Simulation summary

formula, symmetry, system, observed, functional, remark, result
hexagonal Al3Pd2RhZr3, P-62m, -, -, SevenNet-0 (machine-learned potential), doubtful: it relaxed to a cell whose proportions differ from the given one's by over 8%; without LO-TO splitting, highest zone-center phonon frequency 287 cm-1
rhombohedral SnCdPAs, R3m, -, -, LDA, -, density of states within about 0.2 eV of the Fermi level 0.100 states/eV per atom
tetragonal Co8W, I4/mmm, -, -, PET-OMat-S (machine-learned potential), -, shear modulus (Hill average) 100.4 GPa; Young's modulus (Hill average) 254.2 GPa; elastic constant C11 349.9 GPa; elastic constant C12 48.56 GPa; elastic constant C13 144.2 GPa; elastic constant C33 260.1 GPa
trigonal GaKPH, P3m1, -, -, PET-MAD-S 1.6 (machine-learned potential), without LO-TO splitting, highest zone-center phonon frequency 1596 cm-1
cubic Ti7Ge, Pm-3, -, -, HSE06, -, calculated band gap 0.00 eV
cubic ZrAg3NaSe4, P-43m, -, -, HSE06, -, mean electron effective mass 0.32 m_e
cubic RuLuNaH6, F-43m, shear strain of +4.5% between the [110] and [001] directions, -, r2SCAN, -, lowest optical phonon at the zone centre (negative if imaginary) 126.9 cm⁻¹; mean electronic relative permittivity 4.983; long-wavelength refractive index (mean over directions) 2.232
Cs2AgInCl6 double perovskite, Fm-3m, -, "volume 28.68 Å³/atom (213 K, diffraction)", PET-OMAD-S (machine-learned potential), -, volume 28.0 Å³/atom
hexagonal SnSeTe, P63mc, -, -, optB88-vdW, -, density of states within about 0.2 eV of the Fermi level 0.329 states/eV per atom
orthorhombic Ta4Zr4SiGe3, Amm2, -, -, HSE03, -, calculated band gap 0.00 eV
tetragonal Zr2HfCN2, I4mm, -, -, r2SCAN, -, "resistivity times mean free path, ρλ (along c) 20.12 10⁻¹⁶ Ω m²"
ilmenite-type magnesium titanate, -, "ε = -4.5% along [0001], all other strain components zero", -, PET-MAD-S 1.6 (machine-learned potential), -, "energy relative to the unstrained cell 18.96 meV/atom; uniaxial stress, positive in tension -13.69 GPa"
orthorhombic Al5PtNbTi, Pmm2, -, -, PET-OMat-S (machine-learned potential), -, volume 15.9 Å³/atom
monoclinic TlAuBr4, C2/m, -1.5% isotropic strain within the (010) plane, -, rVV10, -, calculated smallest direct gap 0.613 eV
cubic Ba2AsTaO6, Fm-3m, -, -, DD-RSH-CAM, -, calculated smallest direct gap 3.924 eV
hexagonal Co3YB2, P6/mmm, pressurized to 5 GPa, Co3YB2 (P6/mmm) at ambient pressure: volume 11.11 Å³/atom (diffraction), r2SCAN, -, volume 10.4 Å³/atom